* Al$_2$O$_3$ (space group No. 12): PET-MAD-S 1.6 (machine-learned potential) mean atomic volume 9 Å3/atom [experimental value: Al2O3 (R-3c): volume = 8.50 Å³/atom (diffraction)]
* C$_6$H$_4$N$_2$O$_4$ (space group No. 14), at 4.5 gigapascals: PET-OMAD-S+D3(BJ) (machine-learned potential) mean atomic volume 8 Å3/atom [experimental value: C6H4N2O4 (P21/c) at ambient pressure: volume = 10.37 Å³/atom (90 K, diffraction)]
* Li$_2$BaGeS$_3$Se (space group No. 8): HSE06 mean atomic volume 23 Å3/atom
* Fe$_3$PtPd$_2$Ni$_2$ (space group No. 38), -0.5% equibiaxial strain in (010): PBEsol mean atomic volume 13 Å3/atom
* YAlGaN$_3$ (space group No. 44): r2SCAN mean atomic volume 11 Å3/atom
* La$_4$RhAg$_2$In (space group No. 166), +2% equibiaxial strain in (0001): PBEsol mean atomic volume 26 Å3/atom
* SrMnNiGe$_2$ (space group No. 22), atomic ordering with I$\bar{4}$m2 symmetry: r2SCAN+rVV10 mean atomic volume 19 Å3/atom
* Cr$_2$Mn$_3$Al (space group No. 123), at 2.5 gigapascals: rMS-RPBEl mean atomic volume 11 Å3/atom
* WInO$_4$ (space group No. 164), -1% equibiaxial strain in (10$\bar{1}$0): HSE06 mean atomic volume 19 Å3/atom
* BaScRhO$_6$ (space group No. 163), -2% equibiaxial strain in (0001): PET-OMat-S (machine-learned potential) mean atomic volume 16 Å3/atom
* Ca$_3$MgO$_{12}$ (space group No. 5): vdW-DF3-opt2 mean atomic volume 11 Å3/atom
* C$_{26}$H$_{28}$N$_4$O$_2$ (space group No. 14), at 1 gigapascals: rVV10 mean atomic volume 8 Å3/atom [experimental value: C26H28N4O2 (P21/c) at ambient pressure: volume = 9.32 Å³/atom (243 K, diffraction)]
* FeO (space group No. 139): LDA (remark: not the ground state) mean atomic volume 9 Å3/atom [experimental value: FeO (R-3m): volume = 10.05 Å³/atom (10 K, diffraction)]
* TiNi$_2$Al (space group No. 123): BEEF-vdW mean atomic volume 13 Å3/atom
* Ni$_3$Zn (space group No. 139): PBEsol mean atomic volume 11 Å3/atom
* In$_2$Ga$_2$P$_3$As (space group No. 6), +1.5% equibiaxial strain in (001): r2SCAN+rVV10 mean atomic volume 24 Å3/atom
* Li$_2$CuSbS$_4$ (space group No. 7), +1% equibiaxial strain in (001): r2SCAN mean atomic volume 21 Å3/atom
* Cs$_2$PdIClBr$_2$ (space group No. 6): r2SCAN mean atomic volume 43 Å3/atom
* NiCu$_5$Al$_4$ (space group No. 156): r2SCAN mean atomic volume 13 Å3/atom
* ZrTaV$_4$ (space group No. 8): r2SCAN mean atomic volume 16 Å3/atom
* Ge2Pb3ZnO6 (space group P4mm): rVV10 mean atomic volume 18 Å3/atom
* TaRuPt4 (space group F-43m): PBEsol mean atomic volume 16 Å3/atom
* InAlPSb (space group Pmc21): PET-OMAD-S (machine-learned potential) mean atomic volume 27 Å3/atom
* Sc$_4$GeAsTe$_2$ (space group No. 10): vdW-DF-cx mean atomic volume 23 Å3/atom
* CaLa$_2$Zn$_6$ (space group No. 191), [0001] axis strained uniaxially by +1.5%: PBEsol mean atomic volume 22 Å3/atom
* TaNb$_2$Co$_2$Al$_7$ (space group No. 8), [010] axis strained uniaxially by +1.5%: r2SCAN mean atomic volume 15 Å3/atom
* ZnAlSbSe (space group R3m): PBEsol+U mean atomic volume 26 Å3/atom
* Hf$_3$C$_2$ (space group No. 164): HSEsol+SOC mean atomic volume 15 Å3/atom
* Al3B2Sb5 (space group I-4m2): PET-OMat-S (machine-learned potential) mean atomic volume 25 Å3/atom
* CsSnH (space group No. 11): BEEF-vdW mean atomic volume 37 Å3/atom
* MgGeTe$_2$ (space group No. 123): PET-MAD-S 1.6 (machine-learned potential) mean atomic volume 27 Å3/atom
* VCrPt$_6$ (space group No. 123), +1.5% equibiaxial strain in (001): BEEF-vdW mean atomic volume 15 Å3/atom